Task: estimate the optB88-vdW result for HfW3 [P4/mmm].
Answer: density of states within about 0.2 eV of the Fermi level 0.825 states/eV per atom and mean Fermi velocity 5.713 10⁵ m/s

Q: What does DFT (r2SCAN) give for CrCuSe4 [P2/m]?
A: The energy of formation is -0.40 eV/atom.

Q: What does PET-MAD-S 1.6+D3(BJ) (machine-learned potential) give for Mo2W2Se7S [#8] (-0.5% uniaxial deformation along [001]) (remark: without LO-TO splitting)?
A: The top optical phonon is 399 cm-1.

Q: What does PET-MAD-S 1.6 (machine-learned potential) give for In7As2P5 [#160]?
A: The energy of formation is -0.37 eV/atom.

Task: estimate the r2SCAN+rVV10 result for HfPtTi2S8 [#156].
Answer: density 5.002 g/cm³, mean distance to the nearest neighbour 2.445 Å, lattice constant a 3.506 Å, lattice constant c 22.64 Å and mean distance from the Pt site to its 6 nearest neighbours 2.380 Å

Q: What does BEEF-vdW give for zinc-blende InSb (+1.2% uniaxial deformation along [001])?
A: The volume is 37.6 Å³/atom.
Experimentally, unstrained InSb (F-43m) has a volume of 34.12 Å³/atom (diffraction).

Task: estimate the hybrid DFT (HSE06) result for SrLiAuGeS2Se2 [#1].
Answer: hole mass (harmonic mean over directions) 0.486 m_e

Q: What does DD-r2SCANH give for KNbO3 [P4mm] (-1% uniaxial strain along [001])?
A: The calculated band gap is 3.48 eV.

Task: estimate the HISS result for CaLa2SnN [#123].
Answer: lowest optical phonon at the zone centre (negative if imaginary) 89.59 cm⁻¹

Task: estimate the DFT (PBEsol) result for MgCrCl6 [#148].
Answer: transverse speed of sound in a polycrystal 2.738 km/s and elastic Debye temperature 328.8 K

Q: What does SevenNet-l3i5+D3(BJ) (machine-learned potential) give for Sc3SbSe2Te4 [#160]?
A: The elastic constant C44 is 18.60 GPa and the Poisson's ratio (Hill average) is 0.292.

Q: What does revTPSS give for W2MnRu [#225]?
A: The volume is 14.0 Å³/atom.